Calculated properties

Formula & Space group & Case & Functional & Remark & Result & experimental value \\
\hline
Ag8Al3Ga3 & Pm & Pm order with 58% unlike pairs & HSE06 & doubtful: it includes the strain energy of another functional's geometry & energy relative to the Pm order with 67% unlike pairs -1.350 meV/atom & - \\
Li2ZnGeSe4 & Pmn21 & - & HSE06 & - & volume 23.4 Å³/atom & Li2ZnGeSe4 (Pc): volume 23.15 Å³/atom (296 K, diffraction) \\
Ti2Fe2RhPtAl2 & P-4m2 & - & PBEsol & doubtful & volume 13.1 Å³/atom & - \\
Hf5AlRh4 & P4/mmm & at 3 GPa & PBEsol & - & density of states within about 0.2 eV of the Fermi level 0.781 states/eV per atom & - \\